DFT results

RaRuO4 [Pnma] / hybrid DFT (HSE06) / calculated electronic band gap 2.4 eV
Al2CuNaTe4 [Pc, monoclinic] / r²SCAN+rVV10 / G-modulus 13 GPa / Young's modulus (Y) 35 GPa
IrSc3 [Cmcm, orthorhombic] / optB86b-vdW / volume 21 Å³/atom
Bi4Y2O8Te [P4/mmm, tetragonal], (001) face / DFT (r2SCAN) / surface energy γ 0.3 J/m2
NbCo2Bi3O9 [P2_1/c, monoclinic] / r²SCAN+U / G-modulus 53 GPa
NbTa3Tl2O11 [C2/c, monoclinic], (100) face / DFT (r2SCAN) / surface energy γ 0.8 J/m2
BiLiSe2 [I4_1/amd, tetragonal], (100) face / r²SCAN+rVV10 / ionization energy 5.1 eV
AlSc3O6 [R-3, rhombohedral] / DFT (r2SCAN) / volume 11 Å³/atom
Tc3Mo3CaGe6 [P6mm, hexagonal] / DFT (r2SCAN) / enthalpy of formation -0.1 eV per atom
InSiSe3 [R-3, rhombohedral] / hybrid DFT (HSE06) / calculated electronic band gap 1.7 eV
Sr3Ge2P2 [P2_1/m, monoclinic] / r²SCAN+rVV10 / degree of current spin polarization (negative when minority-spin dominated) 0.00 % / rms electron velocity at the Fermi level 4.68 10⁵ m/s / smallest principal value of the plasma frequency tensor 0.46 eV / resistivity–mean free path product 61.2 10⁻¹⁶ Ω m² / minimum ρλ over the transport axes 21.5 10⁻¹⁶ Ω m² / ρλ along the worst axis 838.3 10⁻¹⁶ Ω m²
Ga4Cd9Te11 [Pmm2, orthorhombic] / hybrid DFT (HSE06) / calculated direct gap Eg^dir 0.60 eV / calculated band-gap energy (incl. SOC) 0.58 eV
IrSbSe [Pmn21] / DFT (r2SCAN) / enthalpy of formation -0.5 eV per atom
ZnCu3S3Cl [R3m, rhombohedral] / DFT (r2SCAN) / width of the transparency window above the lowest plasmon 1.21 eV / energy width of the hyperbolic regime 0.00 eV / chroma in the L*a*b* color space 10 / lightness L* 46 / CIE a* -8 / CIE 1976 colour parameter b* 7
WSc2O6 [P4_2/mnm, tetragonal] / hybrid DFT (HSE06) / enthalpy of formation -3.0 eV per atom
AlGaO3 [R32, rhombohedral] / hybrid DFT (HSE06) / calculated direct gap Eg^dir 6.18 eV / calculated band-gap energy (incl. SOC) 6.02 eV; vs experiment: AlGaO3 (alloy, R-3c): band gap 6.45 eV (film, XPS energy-loss onset)